DFT results

According to LDA, AlInO3 (space group R3c) has an orientationally averaged electronic relative permittivity εr,∞ of 4.132, a n∞ (orientational average) of 2.033 and a Δn (ne − no) of -0.064. According to PET-MAD-S 1.6 (machine-learned potential), rutile-type palladium difluoride (space group P4_2/mnm) has a ΔHf of -1.24 eV per atom. In experiments on PdF2 (P42/mnm), the formation enthalpy is -495 kJ/mol (at 298 K, by solution calorimetry).